formula & symmetry & case & theory & volume per atom [Å³/atom] & measured \\
\hline
trigonal LiSnTa$_{2}$S$_{4}$ & P-3m1 & - & r²SCAN+rVV10 & 17.9 & - \\
inverse spinel MgGa2O4 & Imma & no spin & r²SCAN+U & 10.1 & - \\
Mn6Be7 & I4/mmm & - & DFT (r2SCAN) & 10.0 & - \\
(H3O)Cl3·H2O & P21/m & - & r²SCAN+D4 & 14.5 & - \\
tetragonal ZrCoGeO & P4/nmm & - & DFT (r2SCAN) & 13.3 & - \\
orthorhombic Cu$_{9}$O$_{8}$ & Pmmm & - & DFT (r2SCAN) & 10.9 & - \\
Li4SiO4 & P-43n & - & PBE0 & 8.9 & - \\
tetragonal EuRhSi & P4/nmm & - & DFT (PBE) & 20.4 & - \\
monoclinic CuAuI$_{4}$ & P2/c & no spin & hybrid DFT (HSE06) & 40.5 & - \\
hexagonal MoB$_{2}$ & P-6m2 & - & DFT (r2SCAN) & 9.1 & MoB2 (P6/mmm): volume 8.27 Å³/atom (diffraction) \\
RbAg2Cl3 & Cmc21 & - & hybrid DFT (HSE06) & 32.8 & - \\
rhombohedral Bi$_{2}$Cu$_{4}$S$_{5}$ & R-3m & - & DFT (r2SCAN) & 20.0 & - \\
tetragonal Na$_{3}$IrH$_{4}$ & I4/mmm & - & DFT (r2SCAN) & 11.9 & - \\
orthorhombic Li8UP & Cmcm & - & DFT (r2SCAN) & 21.4 & - \\
B4O5S & Cc & - & DFT (PBE) & 21.3 & - \\
orthorhombic KMoCl$_{4}$ & Cmc2$_{1}$ & - & r²SCAN+U+rVV10 & 26.7 & - \\
monoclinic FePdOCl$_{3}$ & C2/m & - & r²SCAN+U+rVV10 & 20.0 & - \\
cubic Mg$_{3}$NiO$_{4}$ & Pm-3m & - & r²SCAN+U & 9.3 & - \\
trigonal Sb$_{2}$Te$_{2}$S & P-3m1 & - & r²SCAN+rVV10 & 30.2 & - \\
orthorhombic NiO(OH) & Cmc2$_{1}$ & - & hybrid DFT (HSE06) & 8.2 & - \\
orthorhombic TlCdI$_{3}$ & Pnma & - & r²SCAN+rVV10 & 36.0 & - \\
B3 AgF & - & - & DFT (r2SCAN) & 19.1 & AgF (Fm-3m): volume 14.89 Å³/atom (diffraction) \\
CsHg2F6 & P4/mmm & - & DFT (r2SCAN) & 19.5 & - \\
tetragonal KMn$_{3}$CuP$_{3}$ & P4/nmm & - & DFT (r2SCAN) & 18.6 & - \\